Simulation summary

Crystal & Space group & System & Theory & Remark & Result & experiment \\
\hline
InTe & R3m & sheet, 1 layer & SevenNet-0+D3(BJ) (machine-learned potential) & - & cleavage energy Ecl 0.33 J/m^2 & - \\
Ta2HfC3(001) slab & No. 139 & 13.5 Å thick layer & DFT (PBEsol) & - & density of states within about 0.2 eV of the Fermi energy 0.327 states/eV per atom & - \\
2H-SnS2 & - & Al on the Sn site (Al_Sn), -1.6% (0001) epitaxial strain, dopant fraction 1/18 & MACE-MPA-0+D3(BJ) (machine-learned potential) & - & substitution energy E_sub -1.15 eV & - \\
PtFe & R-3m & (10-10) surface, 6.3 Å film & MEAM (force field) & - & surface energy σ 2.52 J/m^2 & - \\
Al3Rh2Ru & No. 164 & - & MACE-MPA-0 (machine-learned potential) & - & polycrystalline shear wave velocity 4.024 km/s; ΘD (elastic) 558.3 K & - \\
HfTiN & Cmmm & - & r2SCAN+rVV10 & - & density of states within about 0.2 eV of the Fermi energy 0.416 states/eV per atom & - \\
Al3PAs2 & No. 119 & - & r2SCAN meta-GGA & - & unit-cell edge length a 3.967 Å; length of lattice vector c 16.81 Å; mass per unit volume 3.287 g cm⁻³; mean distance to the closest neighbouring atom 2.419 Å; shortest interatomic distance 2.392 Å & - \\
α-BiLi & - & - & r2SCAN meta-GGA & - & calculated electronic band gap 0.00 eV & band gap 0 eV (a metal, no gap) \\
HfRu & - & (110) film, about 9 Å thick, with Ti for the outermost Hf & PBE+SOC & - & density of states within about 0.2 eV of the Fermi energy 0.737 states/eV per atom & - \\
TaLi5O5 & No. 12 & F on the O site (F_O) (site 2 of 3), doped with 20% fluorine & r2SCAN meta-GGA & - & maximum local spin moment 0.408 μ_B & - \\
CuAl & No. 123 & - & DFT-LDA & - & density of states within about 0.4 eV of the Fermi energy 0.303 states/eV per atom & - \\
AlSc2YN4 & No. 160 & neutral O interstitial defect (O_i), 32 atoms per supercell, pure elements as reference & DFT (PBE) & doubtful: it includes the strain energy of another functional's geometry & ΔEf 0.67 eV & - \\